At the evGW0@PBEsol level, orthorhombic C4H3F2N (Pbca) shows a computed bandgap energy of 6.18 eV. Experiment gives unstrained C18H10Cl2O2S2 (P-1) an optical gap of 2.08 eV (295 K, optical spectroscopy). According to r²SCAN+D3(BJ), triclinic C18H10Cl2O2S2 (P-1) (uniaxial [100] strain of +0.75%) has a computed bandgap energy of 1.42 eV. According to TASK, HCl (I4mm) (at 1.5 GPa) has a computed bandgap energy of 6.69 eV. According to vdW-DF3-opt1, BaLaN (P4/nmm) has a computed bandgap energy of 0.00 eV. At the BLYP level, orthorhombic Ga1 Ni1 Pt4 (Cmmm) (nonmagnetic calculation) shows a computed bandgap energy of 0.00 eV. At the HSE06 level, rhombohedral Ba3 Bi2 (R-3c) shows a computed bandgap energy of 1.11 eV. At the LDA level, orthorhombic Ag3 Cl1 I2 (Imm2) shows a computed bandgap energy of 0.94 eV. According to HSE06, trigonal Cd3 Mg1 S1 Se3 (P3m1) (biaxially strained by -1.5% in the (0001) plane) has a computed bandgap energy of 1.97 eV. At the B3PW91 level, InGa3P2Sb2 (Cmm2) (-3% uniaxial strain along [100]) (remark: doubtful: the gap is so narrow that the bands may be crossed or inverted) shows a computed bandgap energy of 0.09 eV. According to PBEsol, monoclinic Ge3 Ni2 Pd1 Pt1 Si1 (Pm) (-2.4% [001] uniaxial strain, lateral dimensions fixed) has a computed bandgap energy of 0.00 eV. According to HSE06, cubic Cs1 Ga1 O2 (Fd-3m) has a computed bandgap energy of 4.85 eV. According to WC, tetragonal Cu1 Fe1 Pd2 (I4/mmm) (↑↑↓↓ spin order) has a computed bandgap energy of 0.00 eV. According to HSE06, MgScInSiO6 (R3) has a computed bandgap energy of 5.12 eV. According to HSE06+D3(BJ), orthorhombic C4H16Cl6N2Pt (Immm) has a computed bandgap energy of 3.59 eV. According to B1WC, triclinic C8H12S4 (P-1) (P = 1.5 GPa) has a computed bandgap energy of 2.58 eV. In the lab, unstrained Al2 Se4 Zn1 (I-4) shows a band gap of 3.5 eV (single crystal, 298 K). According to DD-r²SCANH, rhombohedral Al2 Se4 Zn1 (R-3m) (+3% biaxial (0001) strain at constant perpendicular cell length) has a computed bandgap energy of 2.18 eV. According to HSE06, orthorhombic As1 B8 P6 Sb1 (Amm2) (uniaxial [001] strain of -3.6%) has a computed bandgap energy of 1.20 eV. At the HSE06 level, cubic perovskite CsMgF3 (initial space group: Pm-3m) shows a computed bandgap energy of 9.01 eV. Experiment gives As1 Cu3 Se4 (I-42m) a band gap of 0.88 eV (298 K). At the HSE06 level, monoclinic As1 Cu3 Se4 (Pm) shows a computed bandgap energy of 0.00 eV. According to r²SCAN, monoclinic Au1 Pd3 Ta4 (Pm) (biaxially strained by +0.5% in the (100) plane) has a computed bandgap energy of 0.00 eV. At the PBEsol level, Ru4Cu (I4/m) (+1.8% shear strain between [100] and [001]) shows a computed bandgap energy of 0.00 eV. At the vdW-DF3-opt2 level, Cs3NbO4 (Imm2) (-1.5% biaxial strain in the (001) plane) shows a computed bandgap energy of 3.25 eV. Experiment gives unstrained Ta2Al (P42/mnm) a band gap of 0 eV (metallic, no gap). At the optPBE-vdW level, sigma-phase Ta2Al (+1% [100] uniaxial strain, lateral dimensions fixed) shows a computed bandgap energy of 0.00 eV. According to r²SCAN+rVV10, monoclinic Ge2 I6 Mg1 (C2/m) has a computed bandgap energy of 2.50 eV. According to HSE06, monoclinic Au2 Cd1 S2 Se2 Si1 (C2) has a computed bandgap energy of 1.49 eV. At the HSE06 level, tetragonal Br2 I4 Rb2 V1 (I4/mmm) shows a computed bandgap energy of 1.21 eV. According to LDA, monoclinic Bi2 S3 Te3 Y2 (Pm) has a computed bandgap energy of 0.59 eV. At the HSE06 level, orthorhombic Ge1 Hf1 Nb2 Si2 Ti3 (Amm2) shows a computed bandgap energy of 0.00 eV. In experiments on unstrained ScVO4 (I41/amd), the optical gap is 3.49 eV (77 K, lowest band of the luminescence excitation spectrum). According to r²SCANh, zircon ScVO4 (uniaxial [001] strain of -2.4%) has a computed bandgap energy of 4.04 eV. According to HSE06, monoclinic Cl1 Co1 S1 (C2/m) has a computed bandgap energy of 2.46 eV. At the LAK level, trigonal Ag1 Sb1 Sn1 (P3m1) (biaxially strained by +1% in the (0001) plane) shows a computed bandgap energy of 0.00 eV. According to PBEsol, CrRu2MgZn (Pmmn) (+2.25% biaxial strain in the (100) plane) has a computed bandgap energy of 0.00 eV.